Simulation summary

rigid-ion Morse (force field) gives the (100) surface of Sr2ZrTiO6 [I4/m] (11.2 Å film) a surface energy σ of 1.73 J m⁻².
PBE predicts that an ordered Ge0.5Si0.5O2(100) slab [Cmmm] (6.1 Å film) has an EA of 5.07 eV.
GFN1-xTB (tight binding) predicts that a neutral Se vacancy in MoNbS2Se2 [P-6m2] (24-atom cell) has a density of states within about 0.4 eV of the Fermi energy of 0.468 states/eV per atom.
PBE+D3(BJ) predicts that ordered GaTe0.5Se0.5 [P63mc] has a CBM effective mass of 0.08 m₀.
GLLB-SC predicts that a 2D slab of ordered SnS0.5Se0.5 [P21/m] (1 layer) has a calculated band gap Eg of 1.69 eV.
PBE predicts that AlInGaAs3 [Cc] has a formation enthalpy of -0.37 eV per atom.
PBEsol predicts that Fe2CoNi [Pmma] has a net magnetization of 1.75 μ_B/atom.
SevenNet-0 (machine-learned potential) predicts that Si2P2S [Cmc21] has a formation enthalpy of -0.31 eV per atom.
Measurements on MoTe2 (P63/mmc) find an electron affinity of 4.14 eV (film, 5.6 nm, UPS valence edge combined with the Tauc gap). PW91 gives a 2D slab of 3R-molybdenum ditelluride (1 layer) an EA of 3.83 eV.
PBEsol predicts that the (100) surface of monoclinic GaAlO3 [C2/m] (17.5 Å film) has a surface energy σ of 0.78 J m⁻².
r²SCAN predicts that N replacing O (site 5 of 6) in CaFe2Si4O12 [C2] (1 in 24) (remark: not the ground state) has a length of lattice vector a of 9.701 Å, a b of 8.796 Å, a unit cell dimension c of 5.270 Å, an average distance from the dopant site to its nearest neighbor of 1.724 Å and a volume change per atom of -0.329 %.
r²SCAN predicts that N substituting for O (4-fold site) in Li2GeO3 [Cmc21] (1 in 18) has a net spin magnetic moment per cell of 1 μ_B and a maximum spin magnetic moment on a single atom of 0.578 μ_B.
Experiment gives bulk ZnTe (F-43m) a band gap of 2.26 eV (bulk). HSE06@PBE predicts that the (110) facet of ZnTe (zinc telluride) (4.4 Å film) has a calculated lowest direct bandgap of 3.127 eV.
optB86b-vdW gives an ordered NiGe0.5Si0.5(010) slab [P21/m] (5.1 Å film) a density of states within about 0.2 eV of the Fermi energy of 0.538 states/eV per atom.
r²SCAN gives a VMoN2(11-20) slab [P63/mmc] (6.9 Å film) a surface energy σ of 2.77 J m⁻².
r2SCAN+rVV10 predicts that As replacing Si in HfCoNiSi2 [I-4m2] (1 in 10) (remark: doubtful: it includes the strain energy of another functional's geometry) has an energy of substitution of 0.60 eV.